First-principles data

We ran DFT-r2SCAN on Ni4Ga3Si (nickel gallium silicide) (#146) and found that its volume is 11.9 Å³ per atom.
When Ag3InAl2Se6 (I-4) is calculated with HSE06+D3, the formation energy is -0.63 eV per atom.
We ran DFT-r2SCAN on zirconium digermanide (ZrGe2) (#70) and found that its formation energy is -0.54 eV per atom.
We ran DFT-r2SCAN on NiIrSi2 (nickel iridium silicide) (#26) and found that its density is 9.71 g/cm³, its energy above competing phases is 29 meV/atom, its cohesive energy is 5.89 eV/atom and its states at Fermi level is 0.31 per eV per atom.
When rubidium chromate (Rb2CrO4) (#62) is calculated with DFT-HSE06, the calculated least direct gap is 4.60 eV.
We ran DFT-r2SCAN on the (001) facet of HgZn3Te4 (mercury zinc telluride) (#121) and found that its surface energy is 0.32 J/m².
We ran r2SCAN+rVV10 on a neutral V_Mg center in AgMg2AlSe4 (silver magnesium aluminum selenide) (#121) and found that its change of the net moment by a vacancy is 2 μB.
When Ir2Al3 (Immm) is calculated with DFT-r2SCAN, the volume is 13.8 Å³ per atom.
When MnCo5Ga4 intermetallic (#123) is calculated with DFT-r2SCAN, the largest atomic moment is 3.31 μB, the magnetisation is 0.48 T, the size of the spin polarisation at Fermi level is 12 % and the lead of parallel spins over the best other order is 6 meV per magnetic atom.
When PtAs2 (Pa-3) is calculated with r2SCANh, the formation energy is -0.64 eV per atom. Experiment gives PtAs2 (Pa-3) a formation enthalpy of -176 kJ/mol (give or take 0.051, at 298 K, from decomposition pressures by torsion effusion).
When Ba3Sm2WO9 (barium samarium tungsten oxide) (#164) is calculated with DFT-r2SCAN, the density is 7.06 g/cm³ and the energy above competing phases is 31 meV/atom.
When the (211) facet of Heusler ScPd2In is calculated with DFT-r2SCAN, the surface energy is 1.43 J/m².
We ran DFT-r2SCAN on Sr2Ag2Al intermetallic (#71) and found that its volume is 27.2 Å³ per atom.
When the (110) surface of Tl7AgTi8W8O40F8 (Cm) is calculated with DFT-r2SCAN, the surface energy is 0.62 J/m².
We ran DFT-r2SCAN on a neutral V_Zn center in BaPd3Zn2 intermetallic (#191) (Zn-rich regime) and found that its formation energy is 1.44 eV.
We ran DFT-PBEsol on YRh2Ge2 (yttrium rhodium germanide) (#139) and found that its volume is 17.1 Å³ per atom. Experimentally, it has a volume of 17.18 Å³/atom (diffraction).